Benchmark for SbF4 (P21/c)

### Volume
| source | value | notes |
|---|---|---|
| r²SCAN+rVV10 | 15.09 Å³/atom | calculated |
| measured | 15.59 Å³/atom | diffraction |